Simulation summary

At the GW (G0W0@HSE06) level, Rb2NaAlCl6 [Fm-3m] shows a calculated direct band gap of 7.599 eV and a median energy of optical excitations of 13.64 eV. At the DSH level, RbCaIrH₆ [F-43m] shows a calculated direct band gap of 6.193 eV. According to HSE, In₃Ga₄NAs₆ [Cm] has a calculated direct band gap of 0.166 eV. According to DFT-LDA, AgYO₂ [P6₃/mmc] has a calculated direct band gap of 1.576 eV. At the HSE level, BiSb₃O₈ [C2] shows a calculated direct band gap of 3.890 eV. At the GGA-PBEsol level, RbSr₂O₆At [R-3] shows a calculated direct band gap of 1.626 eV. According to HSE06+D3, CH₄ [C2/c] (at 6 GPa) has a calculated direct band gap of 9.890 eV. According to HSE, La3LuO6 [P3m1] has a calculated direct band gap of 5.471 eV. At the HSE level, OsGa₃ [P4₂/mnm] ((001) biaxial strain, ε = -1.2%) shows a calculated direct band gap of 1.504 eV. At the DFT-LDA level, CuInSiSe₄ [I-4] shows a calculated direct band gap of 1.052 eV. At the HSE06+D3(BJ) level, PdGeS4 [C2/m] shows a calculated direct band gap of 1.591 eV. According to DD-r2SCANH, TeAsBr [P3m1] (on the lattice of TeAsCl) has a calculated direct band gap of 1.323 eV. At the HSE level, ordered In₀.₇₅Ga₀.₂₅Sb [Pm] shows a calculated direct band gap of 0.188 eV. At the HSE level, Rb3TeF [Pm-3m] (+3% biaxial strain in the (001) plane) shows a calculated direct band gap of 2.692 eV, an energy difference ΔE with respect to the unstrained lattice of 7.403 meV per atom and a mean in-plane normal stress in the tension-positive convention of 1.081 GPa. According to SCAN0, ordered YSc₀.₅In₀.₅N₂ [P4mm] ((001) biaxial strain, ε = +2%) has a calculated direct band gap of 2.488 eV. At the WC level, Li₃ClI₂ [Imm2] ((001) biaxial strain, ε = +0.75%) shows a calculated direct band gap of 4.273 eV. At the HSE level, CaB2SiO6 [R-3] shows a calculated direct band gap of 7.959 eV. At the TASK level, rutile GeO₂ [P4₂/mnm] (uniaxially strained by +1.6% along [001]) shows a calculated direct band gap of 2.941 eV. As measured, unstrained GeO2 (rutile, P42/mnm) has a band gap of 4.68 eV. According to DFT-LDA, monoclinic CaGe₂O₅ (+2% (001) biaxial strain, out-of-plane dimension fixed) has a calculated direct band gap of 2.437 eV. According to HSE, LiMgBN2 [I-4m2] has a calculated direct band gap of 4.628 eV. At the HSE level, SrGeP₂O₈ [C2/m] (uniaxially strained by -1% along [010]) shows a calculated direct band gap of 6.709 eV. At the PBE0 level, ordered MgSi₀.₇₅Ge₀.₂₅N₂ [P1] (under uniaxial strain of +2.4% in the [010] direction, other dimensions fixed) shows a calculated direct band gap of 5.979 eV. At the r²SCAN level, ScAlF6 [Fm-3m] (on the lattice of YAlF6) shows a calculated direct band gap of 6.460 eV. According to HSE03+SOC, HfTi₂S₆ [P-31m] (at the lattice parameters of HfNb₂S₆) has a calculated direct band gap of 1.327 eV. According to r2SCAN0, Mg₃BN₃ [P4/mmm] ((001) biaxial strain, ε = +3%) has a calculated direct band gap of 2.224 eV, an energy difference ΔE with respect to the unstrained lattice of 16.22 meV per atom and a mean in-plane normal stress in the tension-positive convention of 7.963 GPa. At the RS-DDH+SOC level, BiSCl [P3m1] shows a calculated direct band gap of 1.913 eV. In experiments on BiSCl (Pnma), the band gap is 1.89 eV (experimental value quoted from Springer Materials). According to HSE06+D3(BJ), PbS₂ [P6₃mc] has a calculated direct band gap of 1.016 eV. At the AM05 level, Cs₂HfSe₃ [Cmcm] shows a calculated direct band gap of 1.626 eV. According to HSE, SnSi2 [P3m1] (+3.6% biaxial strain in the (0001) plane, other dimensions held) has a calculated direct band gap of 0.384 eV. At the mTASK level, ordered Mg₀.₂Hg₀.₆Zn₀.₂Te [R3m] (uniaxially strained by +1.2% along [11-20]) shows a calculated direct band gap of 0.401 eV. According to HSE, zinc-blende HgS has a calculated direct band gap of 0.350 eV. In the lab, HgS (F-43m) shows an optical gap of 0.54 eV (film, absorption edge from transmission and reflection). According to HSE, YCuSnSe₂S [Cc] ((100) biaxial strain, ε = -1.2%) has a calculated direct band gap of 2.298 eV.